Calculated properties

When Li$_3$Ni$_2$In$_3$ (I$\bar{4}$2d, tetragonal) (no spin) is calculated with DFT (r2SCAN), the calculated band gap is 0.00 eV.
When Li$_3$LuO$_3$ (P2$_1$/c, monoclinic) is calculated with HSEsol, the calculated band gap is 6.50 eV.
We ran DFT-PBE on Pr2Co3Si5 (Ibam) (remark: 4f levels left out) and found that its calculated band gap is 0.00 eV.
We ran DFT-PBE on TlMnZrF$_7$ (Cmcm, orthorhombic) and found that its calculated band gap is 2.85 eV.
When CsCu3Te2 (P-3m1) is calculated with hybrid DFT (HSE06), the calculated band gap is 2.03 eV.
When Zr3O4S2 (P-3m1) is calculated with hybrid DFT (HSE06), the calculated band gap is 3.23 eV.
When PON (R32, rhombohedral) is calculated with DFT-PBE, the calculated band gap is 4.45 eV.
We ran hybrid DFT (HSE06) on HfGeTe$_4$ (Cmc2$_1$, orthorhombic) and found that its calculated band gap is 0.78 eV. Experimentally, it has a band gap of 0.6 eV (UV-vis-NIR absorption).
We ran r²SCAN+rVV10 on Dy$_3$AgC (Pm$\bar{3}$m, cubic) (remark: 4f levels left out) and found that its calculated band gap is 0.00 eV.
We ran hybrid DFT (HSE06) on Ca$_3$LaSbTe$_3$ (Pmma, orthorhombic) and found that its calculated band gap is 0.76 eV.
When Ra$_4$TiSi$_3$O$_{12}$ (P1, triclinic) is calculated with hybrid DFT (HSE06), the calculated band gap is 5.40 eV.
We ran DFT (r2SCAN) on BaCO3 (Pmmn) and found that its calculated band gap is 5.22 eV.